{"formula": "W₂MoS₉", "sg": "Cmmm, orthorhombic", "xc": "GGA-PBEsol", "enthalpy of formation [eV per atom]": -0.06}
{"formula": "rocksalt yttrium nitride", "xc": "GGA-PBE", "V/N [Å³/atom]": 14.7, "measured": "volume 14.50 Å³/atom (diffraction)"}
{"formula": "Zr₂SiGeO₈", "sg": "Pmmm, orthorhombic", "xc": "mBJ", "m_e* [m₀]": 0.60}
{"formula": "Ga₅P₂As₂Sb (112̄0)", "sg": "R3m, rhombohedral", "case": "4.1 Å thick film", "xc": "DFT-LDA", "remark": "doubtful: it includes the strain energy of another functional's geometry", "specific surface energy [J/m²]": 0.63}
{"formula": "TiSnS₂Te₂", "sg": "P3m1, trigonal", "case": "neutral V_S (next to 3 Ti), pure-element reservoirs, 24-atom supercell", "xc": "r2SCAN+D3(BJ)", "defect formation enthalpy ΔH_f [eV]": 3.54}
{"formula": "SnBiSbTe₄", "sg": "C2/m, monoclinic", "case": "two-dimensional structure, thickness 1 layer", "xc": "GGA-PBE", "electron affinity χ [eV]": 4.28}
{"formula": "Si₃GeCSn", "sg": "P1, triclinic", "xc": "GGA-PBE", "remark": "doubtful: it includes the strain energy of another functional's geometry", "enthalpy of formation [eV per atom]": 0.24}
{"formula": "CoPtNi₂Si₄", "sg": "P2₁/m, monoclinic", "xc": "GGA-PBE", "density of electronic states g(E) within roughly 0.4 eV on either side of the Fermi level [states/eV per atom]": 0.311}
{"formula": "YNiAl", "sg": "P31m, trigonal", "case": "Cu_Ni (9-fold site), 1 out of 9", "xc": "GGA-PBEsol", "density of electronic states g(E) within roughly 0.4 eV on either side of the Fermi level [states/eV per atom]": 0.709}
{"formula": "GaAlNAs", "sg": "P2221", "xc": "PET-OMAD-S (machine-learned potential)", "incompressibility [GPa]": 105}
{"formula": "Ta₂O₅ (tantalum pentoxide)", "sg": "Pmmn, orthorhombic", "case": "(010) facet, 13.1 Å thick film", "xc": "GGA-PBE", "calculated lowest direct bandgap [eV]": 2.072, "measured": "bulk Ta2O5 (Amm2): band gap 4.0 eV (powder, diffuse reflectance)"}
{"formula": "LuIn₃", "sg": "Pm3̄m, cubic", "xc": "PBE+D3", "remark": "doubtful", "⟨v_F⟩ [10⁵ m/s]": 7.129}
{"formula": "AuAg₃ (001)", "sg": "C2/m, monoclinic", "case": "9.8 Å thick film", "xc": "DFT-LDA", "electron work function [eV]": 5.02}
{"formula": "RuPt", "sg": "P6̄m2, hexagonal", "case": "neutral Nᵢ, 36-atom host supercell, Pt-rich regime", "xc": "GGA-PBEsol", "remark": "doubtful", "defect formation enthalpy ΔH_f [eV]": 1.02}
{"formula": "PdAgCu₂", "sg": "P4/mmm, tetragonal", "xc": "GGA-PBEsol", "lattice parameter along the a axis [Å]": 3.934, "c-axis lattice parameter [Å]": 3.485}
{"formula": "Hf₃ZrO₈", "sg": "I4̄2m, tetragonal", "case": "neutral Zrᵢ, 24 atoms per supercell", "xc": "GGA-PBEsol", "maximum change in position of a host atom [Å]": 0.217}
{"formula": "Ni₂TlS₂ (101)", "sg": "I4/mmm, tetragonal", "case": "3.6 Å thick film", "xc": "GGA-PBEsol", "electron work function [eV]": 4.64}
{"formula": "anticotunnite rubidium sulfide (010)", "case": "5.0 Å thick film", "xc": "PBE0@PBE", "electron affinity χ [eV]": 0.64}
{"formula": "R-niobium pentoxide", "xc": "HSE06@PBE", "calculated energy gap [eV]": 4.28, "measured": "Nb2O5 (amorphous): band gap 3.4 eV"}
{"formula": "Al₄SbPAs₂", "sg": "Pm, monoclinic", "case": "neutral As_P, pure-element reservoirs, 32-atom supercell", "xc": "vdW-DF-C09", "remark": "doubtful: it includes the strain energy of another functional's geometry", "defect formation enthalpy ΔH_f [eV]": 0.15}
{"formula": "Mn2V2O7", "sg": "C2/m", "case": "(110) surface, 15.0 Å film", "xc": "GGA-PBEsol", "electron affinity χ [eV]": 5.08, "measured": "Mn2V2O7 (phase not stated): electron affinity 3.9 eV (film, n-type, undoped, UPS and optical gap)"}
{"formula": "Cd₃HgS₄", "sg": "Pm, monoclinic", "xc": "GGA-PBE", "V/N [Å³/atom]": 26.2}
{"formula": "GeSi₄C", "sg": "P3m1, trigonal", "case": "neutral V_Si (site 2 of 4), pure-element reservoirs, 24-atom supercell", "xc": "GGA-PBEsol", "defect formation enthalpy ΔH_f [eV]": 3.05}
{"formula": "MgSnI₅Br", "case": "two-dimensional structure", "xc": "GGA-PBE", "remark": "doubtful", "ionization energy [eV]": 6.44}